Simulation summary

Fe₃Sm₄B₆ (space group R3̄m) by DFT (PBE) → mean atomic volume 14 Å3/atom
W₂ZnCuO₈ (space group P2) by PET-OMAD-S (machine-learned potential) → mean atomic volume 11 Å3/atom
Ru2CoNiAl4 (space group Cmmm), -3% biaxial strain in the (001) plane by DFT (PBEsol) → mean atomic volume 12 Å3/atom
dhcp Pd (space group P6₃/mmc) by DFT (PBEsol) → mean atomic volume 15 Å3/atom [experiment: Pd (Fm-3m): volume = 14.71 Å³/atom (diffraction)]
In₂CO (space group P6̄m2) by DFT-LDA → mean atomic volume 15 Å3/atom
ordered Mg₀.₅Zn₀.₅O (space group Cm), +1.5% biaxial strain in the (001) plane by rigid-ion Morse (force field) → mean atomic volume 12 Å3/atom
TaHf₂S₅Se (space group P3m1), +3% uniaxial strain along [1-100] by PBE+D3(BJ) → mean atomic volume 21 Å3/atom
ordered Na₀.₅Li₀.₅TaO₃ (space group R3) by SevenNet-l3i5 (machine-learned potential) → mean atomic volume 12 Å3/atom
InGa6AlN8 (space group P-42m) by DFT (PBE) → mean atomic volume 12 Å3/atom
AlNi₂W (space group Fm3̄m) by DFT (PBEsol) → mean atomic volume 13 Å3/atom
Zn₂TiGe (space group P4/mmm) by DFT (PBE) → mean atomic volume 15 Å3/atom
zincblende CdTe, +1% biaxial strain in the (111) plane by DFT (PBE) → mean atomic volume 37 Å3/atom [experiment: unstrained CdTe (F-43m): volume = 34.01 Å³/atom (diffraction)]
Ti₃TaSi₄ (space group Pmmm), -1% uniaxial strain along [001] by DFT (PBEsol) → mean atomic volume 14 Å3/atom
In₆HgAg (space group P6̄m2), -0.5% biaxial strain in the (0001) plane by DFT (PBE) → mean atomic volume 25 Å3/atom
ZnIn2Se4 (space group Aem2) by MACE-MPA-0 (machine-learned potential) → mean atomic volume 29 Å3/atom [experiment: ZnIn2Se4 (I-4): volume = 26.60 Å³/atom (diffraction)]
Al2PSb (space group R3m), at 8 GPa by r2SCAN meta-GGA → mean atomic volume 22 Å3/atom
ordered CdS₀.₅Se₀.₅ (space group P4̄m2), +3% biaxial strain in the (001) plane by DFT (PBEsol) → mean atomic volume 27 Å3/atom
Pb2ZrTiO6 (space group I4mm) by r2SCAN+rVV10 → mean atomic volume 13 Å3/atom
GaAuRb₂Cl₆ (space group Fm3̄m) by DFT (PBE) → mean atomic volume 27 Å3/atom
LiBaGaP2 (space group I-4m2), -2% uniaxial strain along [001] by DFT (PBEsol) → mean atomic volume 20 Å3/atom
TiSi₂ (space group Immm) by DFT-LDA → mean atomic volume 14 Å3/atom [experiment: TiSi2 (Fddd): volume = 14.14 Å³/atom (diffraction)]
PtTaSi₂ (space group P4/mmm) by DFT (PBE) → mean atomic volume 15 Å3/atom
ZrSrO₃ (space group Pnma), +2.25% biaxial strain in the (001) plane by SevenNet-l3i5+D3(BJ) (machine-learned potential) → mean atomic volume 14 Å3/atom [experiment: unstrained ZrSrO3 (Pnma): volume = 13.79 Å³/atom (diffraction)]
Na₆SbBi (space group P6̄m2), -0.5% uniaxial strain along [1-100] by r2SCAN meta-GGA → mean atomic volume 30 Å3/atom